TaW5N6 (space group P3m1, #156) by r²SCAN → cell length a 2.943 Å, c-axis lattice parameter 19.14 Å
In2Bi (space group P63/mmc), (11-20) surface, 11.0 Å film by GGA-PBE → E_surf 0.3 J m⁻²
δ-CsPbI3 (space group Pnma), (010) surface, 9.5 Å film by revPBE → ionization potential 5.5 eV; vs observed: CsPbI3 (orthorhombic perovskite, Pnma): ionisation energy 6.25 eV (film, UPS with fitted band onset)
ordered Mg0.5Cd0.5S(11-20) (space group P3m1, #156), thickness t = 6.2 Å by HSE → electron affinity (EA) 3.3 eV